Calculated properties

Compound, Space group, Case, Method, Remark, Result, measured
ScVO2(SeO3)2, No. 14, -, r2SCAN, -, static dielectric constant 12.3, -
NaBS2O8, P2/c, -, r2SCAN, -, formation energy -1.76 eV per atom, -
Ba2Cu2P2Te2O13, No. 15, -, r2SCAN, -, average volume per atom 14.0 Å³ per atom, "volume 13.79 Å³/atom (293 K, diffraction)"
YMgCuP2, No. 156, holes in the valence band, HSE06 + spin-orbit coupling, -, Seebeck coefficient at 900 K and a carrier concentration of 1e+18 cm⁻³ 305 μV/K; Seebeck coefficient at 900 K and a carrier concentration of 1e+19 cm⁻³ 376 μV/K; Seebeck coefficient at 900 K and a carrier concentration of 1e+20 cm⁻³ 198 μV/K; Seebeck coefficient at 900 K and a carrier concentration of 1e+21 cm⁻³ 80 μV/K, -
NiPt(BO3)2, No. 148, -, r2SCAN+U, -, rms displacement of O along c at 298 K 0.079 angstrom; rms thermal displacement of O atoms normal to the c axis at 298 K 0.062 angstrom, -
NaMgBO3, C2/c, -, r2SCAN, without LO-TO splitting, highest phonon wavenumber at q = 0 (without LO–TO splitting) 1267 cm-1, -
K3CoO2, Pnma, -, r2SCAN, -, formation energy relative to the convex hull 0.0 meV per atom; cohesive energy Ec 3.38 eV per atom; mass density 2.70 g/cm^3, -
Ni3TeO6, No. 146, at 600 K, r2SCAN+U, -, κL 5.9 W/(m·K); kL (no isotope scattering) 5.9 W/(m·K); lattice thermal conductivity at a crystallite size of 100 nm 4.2 W/(m·K); lattice component of thermal diffusivity 1.6 mm²/s; volumetric specific heat at constant volume 3.67 MJ/(m³ K); anharmonic phonon line width in % of frequency (heat-capacity-weighted average) 2.8, -
Ag2MgSnS4, No. 111, -, r2SCAN, -, largest longitudinal component of the piezoelectric stress tensor in any direction 0.32 C/m2; highest longitudinal piezoelectric charge constant d 7.4 pC/N; maximum shear piezoelectric coefficient d 13.3 pC/N; hydrostatic d coefficient magnitude 0.0 pC/N; largest longitudinal open-circuit electric field per unit uniaxial stress 94.8 mV m/N; maximum k_t² 1.6 %, -
Sr2PdO3, No. 71, holes in the valence band, HSE06 + spin-orbit coupling, -, Seebeck coefficient at 300 K and a carrier concentration of 1e+18 cm⁻³ 708 μV/K; Seebeck coefficient at 300 K and a carrier concentration of 1e+19 cm⁻³ 510 μV/K; Seebeck coefficient at 300 K and a carrier concentration of 1e+20 cm⁻³ 314 μV/K; Seebeck coefficient at 300 K and a carrier concentration of 1e+21 cm⁻³ 134 μV/K, -
FeB2O4, No. 2, at 300 K, r2SCAN+U, -, κL 13 W/(m·K); kL (no isotope scattering) 13 W/(m·K); lattice thermal conductivity at a crystallite size of 100 nm 9.2 W/(m·K); lattice component of thermal diffusivity 4.6 mm²/s; volumetric specific heat at constant volume 2.83 MJ/(m³ K); anharmonic phonon line width in % of frequency (heat-capacity-weighted average) 1.1, -
ordered ZnGeAs1.5P0.5, No. 5, at 300 K, r2SCAN, -, lattice thermal conductivity (κl) along [100] 19 W/(m·K); κ_lat (b axis) 20 W/(m·K); lattice thermal conductivity along the c axis 19 W/(m·K), -